## Ag$_2$AlO(BO$_3$) in P2$_1$/c
DFT (r2SCAN) results
volume per atom: 12.9 Å³/atom

## VSbP in P2/m
r2SCAN+rVV10 results
mass per unit volume: 5.94 g/cc
formation energy with respect to competing phases: 178 meV atom⁻¹
cohesive energy: 4.20 eV per atom
DOS at the Fermi level: 0.51 per eV per atom

## CaYTiNbO$_6$ in Cc, double counting: fixed, bands: pbesol, kelvin: 600
PBEsol+DMFT at 600 K with a fixed double counting results
magnetic-ion contribution to the states at the poorer edge of the DMFT gap (0 if there is no gap or a wide band sets it): 0.00 %

## silver aluminum ditelluride (102) in I$\bar{4}$2d
DFT (r2SCAN) results
E$_{surf}$: 0.37 J m⁻²

## zinc silicon diphosphide in P$\bar{4}$m2
DFT (r2SCAN) results
formation energy from the elements: -0.35 eV per atom
observed: ZnSiP2 (I-42d): formation enthalpy -123.9 kJ/mol

## NaBaCr$_2$F$_9$ in P2$_1$/c
r2SCAN+U results
volume per atom: 13.1 Å³/atom
observed: volume 13.15 Å³/atom (diffraction)

## Ti4B2N in C2/m
DFT (r2SCAN) results
mass per unit volume: 4.74 g/cc
formation energy with respect to competing phases: 13 meV atom⁻¹
cohesive energy: 6.25 eV per atom
DOS at the Fermi level: 0.55 per eV per atom

## BiMnF6 in P21
r2SCAN+U+rVV10 results
remark: the magnetic order is undecided
magnetic moment: 0.50 μB/atom

## CsRb$_2$In$_6$ in I4/mmm
DFT (r2SCAN) results
maximum local moment m$_{max}$: 0.07 μB
spontaneous magnetization: 0.00 T
absolute value of the spin polarization at E$_F$: 0.00 %

## Ni$_{11}$Ir in P4/mmm
DFT (r2SCAN) results
remark: the magnetic order is undecided
maximum local moment m$_{max}$: 0.83 μB
spontaneous magnetization: 0.78 T
absolute value of the spin polarization at E$_F$: 68 %
lowest energy among non-FM spin configurations, referenced to FM: 4 meV per magnetic atom

## CrRhP in P$\bar{6}$2m
DFT (r2SCAN) results
mass per unit volume: 7.63 g/cc
formation energy with respect to competing phases: 20 meV atom⁻¹
cohesive energy: 4.77 eV per atom
DOS at the Fermi level: 0.37 per eV per atom

## Cu$_2$SiO$_3$(SeO$_3$) in C2
r2SCAN+rVV10 results
remark: the magnetic order is undecided
magnetic moment: 0.20 μB/atom

## Fe7Al in R-3m
DFT (r2SCAN) results
volume per atom: 12.0 Å³/atom

## Ag$_3$ZrNbS$_5$ in P1
r2SCAN+rVV10 results
mass per unit volume: 5.56 g/cc
formation energy with respect to competing phases: 27 meV atom⁻¹
cohesive energy: 4.69 eV per atom
DOS at the Fermi level: 0.10 per eV per atom

## Mg$_2$Fe$_2$Se$_5$ in P2/c
r2SCAN+rVV10 results
formation energy with respect to competing phases: 51 meV atom⁻¹
DOS at the Fermi level: 0.34 per eV per atom

## LaY2GaO6 in Pmmm
DFT (r2SCAN) results
magnetic moment: 0.00 μB/atom